As measured, bulk KI (rocksalt, Fm-3m) has a band gap of 6.2 eV. A (001) slab of potassium iodide (KI) [Fm-3m, No. 225] (18.0-Å-thick slab) was studied in PBE, where its calculated direct band gap equals 3.891 eV.
Within r2SCAN+D3(BJ)-ATM, YSc2N3 [Cmcm, No. 63] is found to have a calculated direct band gap of 0.494 eV.
Within HSE06@PBE, a (010) slab of ordered Sn0.5Ge0.5O2 [Cmmm, No. 65] (13.1-Å-thick slab) is found to have a calculated direct band gap of 2.608 eV.
Experiment gives bulk LiF (Fm-3m) a band gap of 14.0 eV. Within HSE06@PBE, the (001) surface of LiF [Fm-3m] (4.0 Å film) is found to have a calculated direct band gap of 8.789 eV.
Within HSE06, PbSb2Te4 [R-3m, No. 166] is found to have a calculated direct band gap of 0.580 eV.
Within HSEsol, a (10-10) slab of KSnAs [P63mc, No. 186] (7.1-Å-thick slab) is found to have a calculated direct band gap of 1.053 eV.
Within HSE06@PBE, a (010) slab of Mg2ZnO3 [C2/m, No. 12] (13.6-Å-thick slab) is found to have a calculated direct band gap of 3.220 eV.
As measured, bulk GaSe (ε, P-6m2) has a smallest direct gap of 2.13 eV (single crystal, 4.2 K, magneto-optical absorption). A sheet of GaSe [P-6m2] (2 layers) was studied in PBE+D3(BJ), where its calculated direct band gap equals 1.543 eV.
Within PBEsol, a (11-20) slab of Ge3SSeTe [P3m1, No. 156] (4.0-Å-thick slab) is found to have a calculated direct band gap of 1.123 eV.
When bulk CdO (Fm-3m) is measured, the smallest direct gap is 2.28 eV. Within PBE+D3, a (110) slab of zinc blende cadmium oxide (9.0-Å-thick slab) is found to have a calculated direct band gap of 0.638 eV.
A (11-20) slab of ordered Cd0.5Hg0.5S0.5Se0.5 [R3m, No. 160] (4.2-Å-thick slab) was studied in PBEsol, where its calculated direct band gap equals 1.580 eV.
Within PBE, a (010) slab of Al5InP6 [Cm, No. 8] (5.9-Å-thick slab) is found to have a calculated direct band gap of 0.516 eV.
Within HSE06, a (110) thin film of ordered Ga0.5Al0.5N (around 8 Å thick, {100} surface in the parent cubic setting) is found to have a calculated direct band gap of 2.986 eV.
Measurements on InGaS3 (P61) find a band gap of 2.73 eV (imaging spectroscopic ellipsometry). InGaS3 [R3c, No. 161] was studied in optB88-vdW, where its calculated direct band gap equals 0.476 eV.
MgZn2S2Se [P3m1, No. 156] was studied in PBEsol, where its calculated direct band gap equals 1.730 eV.
W2Se3S [Cm] was studied in PBE+D3(BJ), where its calculated direct band gap equals 1.295 eV.
A 2D sheet of SnPtS4 [P2/m, No. 10] (layer count 1) was studied in HSE06@PBE, where its calculated direct band gap equals 2.578 eV.
Within PBEsol, a (11-20) slab of Si3Ge2Sn [P3m1, No. 156] (d_slab = 8.1 Å, hydrogen termination) is found to have a calculated direct band gap of 1.107 eV.
In the lab, bulk PbSe (rocksalt, Fm-3m) shows a smallest direct gap of 0.29 eV (300 K). Within HSE06@PBE, a (001) slab of rock salt lead selenide (12.2-Å-thick slab) is found to have a calculated direct band gap of 1.247 eV.
Within PBEsol, a (100) slab of Ga3As2Sb [I-4m2, No. 119] (4.1-Å-thick slab) is found to have a calculated direct band gap of 0.913 eV.
A (110) slab of Al3PN2 [Cmc21, No. 36] (15.1-Å-thick slab) was studied in PBE, where its calculated direct band gap equals 2.654 eV.
Within r2SCAN+rVV10, a (11-20) thin film of ordered In0.5Ga0.5P0.5As0.5 (about 8 Å thick, orientation given in the ordered crystal's axes, with antimony in place of the outermost arsenic) is found to have a calculated direct band gap of 1.763 eV.
Within PBEsol, a (110) slab of tetragonal zircon bismuth vanadate (7.7-Å-thick slab) is found to have a calculated direct band gap of 2.204 eV.
Within PBEsol+D3(BJ), a (11-20) slab of ordered Mg0.2Cd0.6Zn0.2Te [R3m, No. 160] (6.8-Å-thick slab) is found to have a calculated direct band gap of 1.905 eV.
Within HSE06@PBE, a (001) slab of scheelite hafnium germanate (5.2-Å-thick slab) is found to have a calculated direct band gap of 5.578 eV.
In the lab, bulk Sn (Fd-3m) shows a band gap of 0 eV (at an unstated temperature). Within revPBE+D3(BJ), a (111) slab of α-tin [Fd-3m, No. 227] (d_slab = 11.3 Å, hydrogen termination) is found to have a calculated direct band gap of 0.161 eV.
Within HSE06@PBE, NaLaTe2 [R-3m, No. 166] is found to have a calculated direct band gap of 2.906 eV.
Within HSEsol, the (11-20) surface of CdZnTe2 [P3m1] (9.0 Å film) is found to have a calculated direct band gap of 2.452 eV.
Within LDA, a 2D sheet of MoSeTe [P-3m1, No. 164] (layer count 1) is found to have a calculated direct band gap of 1.384 eV.
Experiment gives GaP (F-43m) a smallest direct gap of 2.77 eV (E0 transition). Within MS2, zinc blende gallium phosphide [F-43m, No. 216] is found to have a calculated direct band gap of 2.215 eV.
Within r2SCAN, a (111) slab of antifluorite sodium telluride (16.4-Å-thick slab) is found to have a calculated direct band gap of 2.870 eV.
In experiments on bulk CdSe (hexagonal, P63mc), the band gap is 1.7 eV. A (10-10) slab of hexagonal cadmium selenide (7.4-Å-thick slab) was studied in HSE06@PBE, where its calculated direct band gap equals 2.118 eV.